First-principles data

| Formula | Functional | f-ion valence in the Hubbard-I approximation | Valence-band-to-f charge-transfer energy in the Hubbard-I approximation [eV] |
|---|---|---|---|
| double perovskite CeCl6Cs2Na | the Hubbard-I limit (on PBEsol, with multiplets scaled to measurement) | 3 | 6.3 |